DFT results

1. La3Cu4Ge4 (Immm): DFT (r2SCAN) C44 56.1 GPa, C55 50.8 GPa, C66 53.0 GPa
2. lutetium hydroxide (R-3): hybrid DFT (HSE06) theoretical E_gap 6.60 eV
3. LaMg2Ge2 (I4/mmm): DFT (r2SCAN) density of states at the Fermi level 0.44 per eV per atom
4. Ce2Th3PuP6 (C2/m): DFT (r2SCAN) total magnetic moment per atom 0.29 μB per atom
5. LiRhP (P4/nmm): DFT (r2SCAN) absorptive part of the interband relative permittivity at 3 eV 9.9, absorptive part of the interband relative permittivity at 5 eV 6.8
6. tantalum arsenide (I41md): DFT (r2SCAN) Vzz(Ta) 2.89 ×10²¹ V/m², ηQ(Ta) 0.82, magnitude of the Ta quadrupole coupling constant 222 MHz, Ta NQR frequency ν_NQR (highest line) 44.1 MHz, Vzz(As) 1.93 ×10²¹ V/m², ηQ(As) 0.02 [lab value: field gradient asymmetry = 0.558 (for Ta, at the Ta site, at 4.2 K, by nuclear quadrupole resonance, on powdered single crystals)]
7. Zr2Cu5Zn5 (Pmmm): DFT (r2SCAN) absorptive part of the interband relative permittivity at 3 eV 11, absorptive part of the interband relative permittivity at 5 eV 11
8. Cs5PaF9 (Cmc21): DFT (r2SCAN) number of electrons in occupied 2p states per F atom 5.7, band center ε_2p − E_VBM of occupied F states -5.98 eV
9. Zr3GeO (Cmcm): DFT (r2SCAN) cell volume per atom 16.8 Å³/atom
10. La2AgAuZn4 (Amm2): DFT (r2SCAN) cell volume per atom 20.7 Å³/atom
11. LiGa(SeO3)2 (I-42d): DFT (r2SCAN) electron DOS mass mde 6.7 m₀, effective DOS Nc (T = 300 K) 4.3e+20 cm^-3, energy distance from the lowest conduction band to the next 0.00 eV, effective hole mass 25 m₀, hole DOS effective mass 24 m₀, Nv at 300 K 2.9e+21 cm^-3
12. MgIn2Ga2 (P4/mbm): DFT (r2SCAN) absorptive part of the interband relative permittivity at 3 eV 6.8, absorptive part of the interband relative permittivity at 5 eV 1.6
13. Y5HfRh6 (Immm): DFT (r2SCAN) absorptive part of the interband relative permittivity at 0.5 eV 68, absorptive part of the interband relative permittivity at 0.75 eV 41, absorptive part of the interband relative permittivity at 1 eV 30, absorptive part of the interband relative permittivity at 1.25 eV 21, absorptive part of the interband relative permittivity at 1.5 eV 15, absorptive part of the interband relative permittivity at 2 eV 9.7
14. RbKMnSe2S (C2/m): r2SCAN+rVV10 effective electron mass in the b direction 1.5 m₀, electron effective mass me* at 21° from the (001) normal 16 m₀, effective mass of electrons at an angle of 3° to [10−1] 40 m₀
15. Rb5AuBr4 (I4/mmm): r2SCAN+rVV10 enthalpy of formation -1.61 eV/atom
16. Mo2Ni5Pt2 (C2/m): DFT (r2SCAN) ratio of absorption cross-section to particle volume for a small sphere suspended in water at wavelengths of 400 to 700 nm 7.8 μm²/μm³, ratio of absorption cross-section to particle volume for a small sphere suspended in water at wavelengths of 700 to 1350 nm 2.7 μm²/μm³